First-principles data

AgORb [No. 139] (-1% biaxial strain in the (100) plane) was studied in PBEsol, where its volume equals 24 Å³ per atom. In experiments on unstrained AgORb (I4/mmm), the volume is 23.74 Å³/atom (diffraction).
Sb₂Sc₂SeTe₅ [No. 8] was studied in PBEsol, where its volume equals 30 Å³ per atom.